Calculated properties

DFT-PBEsol run on Cd₃SSeTe in P3m1 finished: bulk elastic modulus = 50 GPa
DFT-PBE run on MgNiO₂ in C2/m (remark: doubtful) finished: bulk elastic modulus = 169 GPa
MACE-MPA-0 (machine-learned potential) run on WVO₄ in Cmmm (remark: doubtful: it relaxed to a cell whose proportions differ from the given one's by over 8%) finished: bulk elastic modulus = 186 GPa
PET-MAD-S 1.6 (machine-learned potential) run on HfZrNbN3 in P3m1 finished: bulk elastic modulus = 222 GPa
SevenNet-0 (machine-learned potential) run on In₄P₃As in Cm finished: bulk elastic modulus = 54 GPa
DFT (r2SCAN) run on rock-salt GeS in Fm-3m finished: bulk elastic modulus = 70 GPa [measured: GeS (alpha-SnS type, Pnma): bulk modulus = 40.7 GPa]
DFT-PBE run on Ba2Ta2O7 in Fd-3m finished: bulk elastic modulus = 153 GPa
PET-OMAD-S+D3(BJ) (machine-learned potential) run on BiSbSeTe₂ in Pm finished: bulk elastic modulus = 43 GPa
PET-OMat-S (machine-learned potential) run on Ru₃Cu in Pmm2 finished: bulk elastic modulus = 254 GPa
MACE-MPA-0 (machine-learned potential) run on LaNaOS in P4/nmm finished: bulk elastic modulus = 60 GPa
DFT-PBEsol run on MoIr in R3̄m finished: bulk elastic modulus = 332 GPa
EAM (force field) run on CoCuAl in Imma finished: bulk elastic modulus = 120 GPa
optB88-vdW run on rhombohedral graphite (carbon) in R3̄m, started as R-3m (form 1) finished: bulk elastic modulus = 168 GPa [measured: C (diamond, Fd-3m): bulk modulus = 450 GPa]
MACE-MPA-0 (machine-learned potential) run on Mn₃Cu₃HgAl₅ in P4mm finished: bulk elastic modulus = 104 GPa
DFT-PBE run on yttrium platinum antimonide in F4̄3m finished: bulk elastic modulus = 98 GPa
DFT (LDA) run on wurtzite indium arsenide finished: bulk elastic modulus = 60 GPa [measured: InAs (F-43m): bulk modulus = 58 GPa]
DFT (r2SCAN) run on delta-molybdenum monocarbide finished: bulk elastic modulus = 349 GPa
DFT-PBEsol run on AuIn2 in Fm-3m finished: bulk elastic modulus = 73 GPa
DFT-PBEsol run on GeZrO₄ in R3̄m finished: bulk elastic modulus = 220 GPa [measured: GeZrO4 (I41/a): bulk modulus = 238 GPa (high-pressure angle-dispersive powder X-ray diffraction)]
PET-OMAD-S (machine-learned potential) run on Cd₂ZnSeTe₂ in P3m1 finished: bulk elastic modulus = 45 GPa
PET-OMAD-S (machine-learned potential) run on GaAlNP in R3m finished: bulk elastic modulus = 108 GPa
SCAN run on rutile HfO2 in P42/mnm finished: bulk elastic modulus = 241 GPa [measured: HfO2 (PbCl2 type, Pnma): bulk modulus = 340 GPa]
MACE-MPA-0 (machine-learned potential) run on Zn₃STe₂ in I4̄m2 finished: bulk elastic modulus = 48 GPa
DFT-PBE run on YAlGa2N4 in Pm finished: bulk elastic modulus = 148 GPa
optB88-vdW run on platinum ditelluride in P3̄m1 finished: bulk elastic modulus = 47 GPa
SevenNet-l3i5 (machine-learned potential) run on FeCoNi₂ in C2/m finished: bulk elastic modulus = 182 GPa
MEAM (force field) run on face-centered cubic palladium finished: bulk elastic modulus = 196 GPa [measured: bulk modulus = 180.8 GPa (fcc)]
PET-OMat-S (machine-learned potential) run on lithium aluminum disulfide in P3m1 finished: bulk elastic modulus = 41 GPa
PET-OMat-S (machine-learned potential) run on Heusler Co₂FeSn in Fm3̄m finished: bulk elastic modulus = 155 GPa
DFT (r2SCAN) run on lanthanum platinum bismuthide in F4̄3m, on the lattice of DyPtBi finished: bulk elastic modulus = 131 GPa
DFT-PBEsol run on Cd₂AsCl in P3m1 finished: bulk elastic modulus = 30 GPa
DFT-PBEsol run on TaNbP₂ in Pmm2 finished: bulk elastic modulus = 208 GPa